DFT results

With HSE06+D3(BJ), we obtain for Sc2Si4O11 (#2) ([100] axis strained uniaxially by -1.6%) a computed direct gap Eg,dir of 5.957 eV.
With r²SCAN+D3(BJ), we obtain for C24H12Cl4N4O2S8 (#2) a distance from O to its farthest first-shell neighbor of 1.254 Å.
Calculations on Ta5Mn4Co (#123) with PET-OMat-S (machine-learned potential) (remark: without LO-TO splitting) yield a highest-frequency Γ mode without LO–TO splitting of 284 cm^-1.
Calculations on C6H10N22O4 (#2) with PET-OMAD-S+D3(BJ) (machine-learned potential) yield an average volume per atom of 10 Å^3/atom. In experiments on it, the volume is 10.11 Å³/atom (173 K, diffraction).